{"formula": "trigonal WSSe", "sg": "P3m1, no. 156", "case": "in the unit cell of GeSSe", "xc": "HSE", "calculated band gap [eV]": 0.00, "measured": "WSSe (R3m): optical gap 1.77 eV (film, 1 layer, 295 K, micro-photoluminescence peak)"}
{"formula": "hexagonal CaMnN2", "sg": "P63/mmc, no. 194", "case": "AFM, alternating (10-10) planes", "xc": "GGA-PBEsol", "largest spin moment on one atom [μB]": 2.448}
{"formula": "Ruddlesden-Popper Sr2TiO4", "xc": "GW (G0W0@PBE)", "calculated smallest direct gap [eV]": 4.015}
{"formula": "A-La2O3", "xc": "GGA-PBE", "lowest optical phonon at the zone centre (negative if imaginary) [cm⁻¹]": 97.67, "mean electronic relative permittivity": 4.754, "measured": "electronic permittivity 4 (refractive index squared)"}
{"formula": "tetragonal Li2LuInO4", "sg": "I-4m2, no. 119", "xc": "SevenNet-l3i5 (machine-learned potential)", "energy of formation [eV/atom]": -2.37}
{"formula": "trigonal Ge2As2Te5", "sg": "P3m1, no. 156", "case": "ordered P3m1 structure with 29% unlike-atom pairs", "xc": "vdW-DF", "remark": "doubtful: it includes the strain energy of another functional's geometry", "energy relative to the P-3m1 order with 29% unlike pairs [meV/atom]": -10.69}
{"formula": "tetragonal PbTiO3", "case": "+0.5% (001) biaxial strain", "xc": "GGA-PBE", "remark": "doubtful: it relaxed to a cell whose proportions differ from the given one's by over 8%", "hole mass (harmonic mean over directions) [m_e]": 0.596, "energy relative to the unstrained cell [meV/atom]": 0.356, "mean in-plane stress, positive in tension [GPa]": 0.787}
{"formula": "Ti2Ag", "sg": "I4/mmm", "case": "+3% uniaxial strain along [110], other dimensions held", "xc": "DFT-LDA", "lowest optical phonon at the zone centre (negative if imaginary) [cm⁻¹]": 123.8}
{"formula": "triclinic H2ZnSO5", "sg": "P-1, no. 2", "xc": "GGA-PBEsol", "mean electron mass [m_e]": 0.49}
{"formula": "monoclinic Ru2PtNiGe4", "sg": "Pm, no. 6", "xc": "MACE-MPA-0 (machine-learned potential)", "shear modulus (Hill average) [GPa]": 51.52, "Young's modulus (Hill average) [GPa]": 136.8}
{"formula": "SbAlO3", "sg": "P4mm", "case": "at 0.5 GPa", "xc": "rev-vdW-DF2", "mean electron mass [m_e]": 0.33}
{"formula": "tetragonal CoAgAl2", "sg": "P4/mmm, no. 123", "case": "(001) plane strained biaxially by -3.6%, remaining dimensions unchanged", "xc": "PET-OMat-S (machine-learned potential)", "energy relative to the unstrained cell [meV/atom]": 34.76, "mean in-plane stress, positive in tension [GPa]": -12.19}
{"formula": "cubic FeNi2Te4", "sg": "Fd-3m, no. 227", "xc": "MACE-MPA-0 (machine-learned potential)", "volume [Å³/atom]": 21.5}
{"formula": "3C-SiC", "sg": "F-43m, no. 216", "xc": "r2SCAN+rVV10", "remark": "doubtful: it includes the strain energy of another functional's geometry", "energy relative to the R3m structure [meV/atom]": -0.62}
{"formula": "ordered TiSe1.5S0.5", "case": "ultrathin sheet, biaxially strained in plane by +4.5%", "xc": "HSE", "electron affinity [eV]": 5.34}
{"formula": "tetragonal CsReO4", "sg": "I41/amd, no. 141", "xc": "GGA-PBE", "energy of formation [eV/atom]": -1.88, "measured": "CsReO4 (Pnma): formation enthalpy -1076 kJ/mol (298 K)"}
{"formula": "orthorhombic SrLaAuSi3", "sg": "Amm2, no. 38", "xc": "GGA-PBE", "remark": "doubtful: it includes the strain energy of another functional's geometry", "energy of formation [eV/atom]": -0.66}
{"formula": "WTaS2Se2", "sg": "P-6m2", "xc": "PBE+D3(BJ)", "density [g/cm³]": 8.416, "mean distance to the nearest neighbour [Å]": 2.502, "lattice constant a [Å]": 3.283, "lattice constant c [Å]": 12.41, "mean distance from the Ta site to its 6 nearest neighbours [Å]": 2.568}
{"formula": "trigonal Sc2Al3BN6", "sg": "P3m1, no. 156", "xc": "r²SCAN", "mean electron mass [m_e]": 0.69}
{"formula": "orthorhombic Ti2Nb3Mo3", "sg": "Pmm2, no. 25", "case": "-1.2% (010) biaxial strain", "xc": "GGA-PBE", "volume [Å³/atom]": 16.6}
{"formula": "trigonal GeSi3C3Sn", "sg": "P3m1, no. 156", "xc": "GFN1-xTB (tight binding)", "elastic Debye temperature [K]": 496.0}
{"formula": "Cu7Zn", "sg": "P2/m", "case": "+1.6% biaxial strain in the (001) plane, other dimensions held", "xc": "PBE+D3(BJ)", "density of states at the Fermi level [states/eV per atom]": 0.294}
{"formula": "trigonal ordered Si0.5Ge0.5", "sg": "P3m1, no. 156", "case": "(0001) plane strained biaxially by +3.6%, remaining dimensions unchanged", "xc": "GFN1-xTB (tight binding)", "lowest optical phonon at the zone centre (negative if imaginary) [cm⁻¹]": 59.30}
{"formula": "tetragonal YPbPS", "sg": "P4/mmm, no. 123", "xc": "r²SCAN", "volume [Å³/atom]": 24.5}